orthorhombic MnP by r²SCAN -> net magnetic moment 0.0 μB per atom [measured: net moment = 0.645 μB/atom (roughly, in the ferromagnetic phase, which becomes helical below 50 K)]
SnCrGeO6 [P4_2nm] by r2SCAN+U -> net magnetic moment 0.2 μB per atom
FeYF6 [Fm-3m] by r2SCAN+U -> net magnetic moment 0.0 μB per atom
VYO3 [C2/c] by r2SCAN+U -> net magnetic moment 0.0 μB per atom
MoYO3 [Pnma] by r2SCAN+U -> net magnetic moment 0.0 μB per atom
NiMg5O6 [C2/m] by r2SCAN+U -> net magnetic moment 0.0 μB per atom
MnMgSi2O6 [C2/c] by r2SCAN+U -> net magnetic moment 0.0 μB per atom
IrLa4O7 [C2/m] by r²SCAN -> net magnetic moment 0.0 μB per atom
Mn4Cu3SrO12 [Im-3] by r2SCAN+U -> net magnetic moment 0.5 μB per atom
CuFeP2O7 [P1] by r2SCAN+U -> net magnetic moment 0.0 μB per atom
LaNiTeO6 [C2] by r2SCAN+U -> net magnetic moment 0.1 μB per atom
EuF3 [Pnma] by r²SCAN -> net magnetic moment 1.5 μB per atom
super-tetragonal FeBiO3 by r2SCAN+U -> net magnetic moment 0.0 μB per atom [measured: FeBiO3 (perovskite): saturation moment per atom = 0.01 μB (in a saturating field, 5 K, weak ferromagnetism of canted antiferromagnet, epitaxial film, SQUID magnetometry)]
hexagonal Gd2O3 by r²SCAN -> net magnetic moment 0.0 μB per atom
CeP [Fm-3m] by r2SCAN+rVV10 -> net magnetic moment 0.4 μB per atom
CoSr2O3Cl [P2_1/m] by r2SCAN+U -> net magnetic moment 0.0 μB per atom